PBE0 gives Al2InScSe6 [No. 146] a calculated lowest direct bandgap of 2.843 eV.
DFT (PBEsol) gives CuNa2P [No. 63] (uniaxial strain ε = +1.2% along [100]) an electron effective mass of 0.24 m_e.
DFT (PBE) gives Tl3Al [P-6m2] a unit-cell parameter a of 3.433 Å, a lattice constant c of 11.00 Å, a density ρ of 9.465 g/cm3, a nearest-neighbor distance averaged over all atoms of 3.206 Å, a shortest Tl–neighbor distance in the first coordination shell of 3.130 Å and a maximum distance from Tl to its first-shell neighbors of 3.661 Å.
PBE+D3(BJ) predicts that WSSe [P-6m2] (-3% biaxial strain in the (0001) plane) has a (0001) out-of-plane strain of 1.064 %.
DFT (PBEsol) predicts that FeY2NaO6 [No. 148] has a mean atomic volume of 12 A^3/atom.
DFT (PBE) gives Zn3Cd3TeS2Se3 [No. 157] a lowest zone-center optical phonon frequency (negative if imaginary) of 42.95 1/cm.
r2SCAN+SOC predicts that Nb2Ta2TiHfC6 [No. 156] (uniaxial strain ε = +1.2% along [0001]) has an average DOS within approximately ±0.4 eV of the Fermi level of 0.290 states/eV per atom.
SevenNet-0 (machine-learned potential) gives Nb2Ti2Se5Te3 [Pm] (remark: doubtful: it includes the strain energy of another functional's geometry) a formation energy from the elements of -0.8 eV per atom.
MS2 predicts that LaCo2As2 [I4/mmm] (+3% biaxial strain in the (001) plane) (remark: doubtful: it includes the strain energy of another functional's geometry) has an E_strain of 5.956 meV per atom.
SevenNet-0 (machine-learned potential) gives a sheet of Hf4Se3S5 (-2.4% biaxial strain in its plane) an E_strain of 10.90 meV per atom and an average in-plane stress (tensile positive) of -1.915 N/m.
PET-MAD-S 1.6+D3(BJ) (machine-learned potential) predicts that tetradymite-type Sb2SeTe2 [R-3m] (+1.2% uniaxial strain along [0001]) (remark: without LO-TO splitting) has a highest optical phonon frequency at Γ of 186 1/cm. In the lab, unstrained Sb2SeTe2 (rhombohedral tetradymite-type, R-3m) shows a highest zone-centre phonon of 168 cm⁻¹ (300 K, polarised micro-Raman).
hybrid DFT (HSE06) predicts that AlScN2 [No. 123] (+1.5% equibiaxial strain in (100)) has a calculated energy gap of 1.8 eV.
PET-OMat-S (machine-learned potential) predicts that FeCaO2 [No. 123] has an elastic tensor component C44 of 21.82 GPa, a polycrystalline Poisson's ratio ν (Hill average) of 0.279, a longitudinal sound speed in the polycrystalline material of 6.357 km/s, a speed of sound (shear waves, polycrystal) of 3.518 km/s and a Debye temperature from elastic constants of 498.8 K.
DFT (PBEsol) gives diiron trioxide (Fe2O3) [No. 167] (+2% equibiaxial strain in (0001)) a spin polarisation near the Fermi level of -98.43 %, a largest single-site spin moment (m_max) of 0.942 μB and a mean biaxial stress (tension positive) of 6.641 GPa. Experiment gives unstrained Fe2O3 (hematite, R-3c) an ordered moment of 4.9 μB (for Fe, bulk).
GFN1-xTB (tight binding) predicts that Ga3BAs4 [No. 160] has a mean atomic volume of 21 A^3/atom.
DFT (PBE) gives Fe4RuMo10 [No. 38] a mean atomic volume of 14 A^3/atom.